{"compound": "tin dioxide (SnO2)", "space_group": "P3221", "method": "r²SCAN", "average volume per atom [Å3/atom]": 17, "experimental value": "SnO2 (P42/mnm): volume = 11.97 Å³/atom (diffraction)"}
{"compound": "HfZrGe2O8", "space_group": "I-4m2", "method": "SevenNet-l3i5 (machine-learned potential)", "remark": "without LO-TO splitting", "ω_max(Γ) [cm⁻¹]": 856}
{"compound": "ScTiO3", "space_group": "R-3c", "method": "SevenNet-l3i5 (machine-learned potential)", "formation enthalpy [eV per atom]": -3.1}
{"compound": "Al4Ga2PNAs4", "space_group": "C222", "method": "SevenNet-0 (machine-learned potential)", "formation enthalpy [eV per atom]": -0.5}
{"compound": "Rb2RuHgF6", "space_group": "Fm-3m", "method": "vdW-DF-cx", "remark": "doubtful: it includes the strain energy of another functional's geometry", "formation enthalpy [eV per atom]": -2.1}
{"compound": "WTe2", "system": "sheet", "method": "PBE0@PBE", "calculated E_g^dir [eV]": 2.300}
{"compound": "AuSbAsI", "space_group": "P3m1", "system": "at 2 GPa", "method": "GGA-PBE", "average volume per atom [Å3/atom]": 26}
{"compound": "Ba3AlAs3", "space_group": "Cmce", "system": "+2.25% shear strain between [010] and [001]", "method": "HSE06@PBE", "calculated E_g^dir [eV]": 1.294}
{"compound": "Al4B4P5As3", "space_group": "P3m1", "method": "GGA-PBE", "formation enthalpy [eV per atom]": -0.1}
{"compound": "Sn2SiC", "space_group": "R3m", "method": "LDA", "average volume per atom [Å3/atom]": 21}
{"compound": "Ti2SiGe3", "space_group": "P3m1", "method": "GGA-PBEsol", "density of states N(E) averaged over approximately E_F ± 0.2 eV [states/eV per atom]": 0.468}
{"compound": "AuLi2AsTe4", "space_group": "P-42m", "method": "GGA-PBE", "remark": "doubtful: it includes the strain energy of another functional's geometry", "formation enthalpy [eV per atom]": -0.3}
{"compound": "Ba2PbSnF8", "space_group": "P4mm", "method": "SevenNet-l3i5+D3(BJ) (machine-learned potential)", "elastic constant C44 [GPa]": 8.89}
{"compound": "SrSn2Si2", "space_group": "P-3m1", "system": "+2.25% uniaxial strain along [0001]", "method": "GGA-PBE", "E_strain [meV/atom]": 1.869, "longitudinal stress in uniaxial tension (+) or compression (−) [GPa]": 0.993}
{"compound": "Co3NiGeSi3", "space_group": "R3", "method": "SevenNet-l3i5 (machine-learned potential)", "elastic constant C44 [GPa]": 57.47}
{"compound": "ReNbS2Te2", "system": "sheet, +2.4% biaxial strain in its plane", "method": "HSE", "remark": "doubtful", "valence band maximum below the vacuum level [eV]": 4.7}
{"compound": "PtCoNi6", "space_group": "P4/mmm", "method": "PW91", "net magnetization [μB per atom]": 0.7}
{"compound": "TiCo6Ge4Si2", "space_group": "P-6m2", "method": "vdW-DF-cx", "density of states N(E) averaged over approximately E_F ± 0.4 eV [states/eV per atom]": 0.776}
{"compound": "lutetium oxide (Lu2O3)", "space_group": "P-3m1", "system": "on the lattice of La2O3", "method": "GGA-PBEsol", "calculated E_g^dir [eV]": 2.593, "experimental value": "unstrained Lu2O3 (Ia-3): band gap = 5.5 eV (optical edge)"}
{"compound": "w-indium nitride", "method": "HSE", "calculated E_g^dir [eV]": 0.570, "experimental value": "band gap = 0.7 eV (photoluminescence)"}
{"compound": "Sr2H2ClBr", "space_group": "P4mm", "system": "at 8 GPa", "method": "GGA-PBEsol", "remark": "without LO-TO splitting", "ω_max(Γ) [cm⁻¹]": 1054}
{"compound": "HfZrTiN3", "space_group": "P3m1", "method": "SevenNet-l3i5 (machine-learned potential)", "lowest q = 0 optical phonon frequency ν_opt (minus sign if imaginary) [cm⁻¹]": 109.7}
{"compound": "anatase (titanium dioxide)", "system": "-1% biaxial strain in the (100) plane", "method": "SevenNet-l3i5 (machine-learned potential)", "E_strain [meV/atom]": 1.970, "mean in-plane stress (negative in compression) [GPa]": -2.771}
{"compound": "GeSi3", "space_group": "P3m1", "method": "r²SCAN", "formation enthalpy [eV per atom]": 0.0}
{"compound": "MgCd4O5", "space_group": "R3m", "method": "GGA-PBE", "average volume per atom [Å3/atom]": 16}
{"compound": "LiSrMnF6", "space_group": "Cc", "method": "PBE+U", "formation enthalpy [eV per atom]": -3.4}
{"compound": "Ag3Sb", "space_group": "P-6m2", "system": "+2% biaxial strain in the (0001) plane, other dimensions held", "method": "GGA-PBE", "calculated electronic band gap [eV]": 0.0, "experimental value": "unstrained Ag3Sb (phase not stated): band gap = 0 eV (metallic, no gap)"}
{"compound": "Y3AlO6", "space_group": "R3", "system": "-3.6% uniaxial strain along [11-20]", "method": "GGA-PBEsol", "remark": "doubtful", "hole eff. mass (directional harmonic avg.) [m_e]": 2.155}
{"compound": "SnPN3", "space_group": "Amm2", "method": "MACE-MPA-0 (machine-learned potential)", "average volume per atom [Å3/atom]": 14}
{"compound": "GeHf5N8", "space_group": "Pm", "method": "PET-OMAD-S+D3(BJ) (machine-learned potential)", "lowest q = 0 optical phonon frequency ν_opt (minus sign if imaginary) [cm⁻¹]": 70.36}
{"compound": "InBN2", "space_group": "R3m", "method": "r²SCAN", "hole eff. mass (directional harmonic avg.) [m_e]": 0.366}
{"compound": "MoVC", "space_group": "P3m1", "method": "vdW-DF-C09", "calculated electronic band gap [eV]": 0.0, "experimental value": "MoVC (hexagonal): band gap = 0 eV (a metal, no gap)"}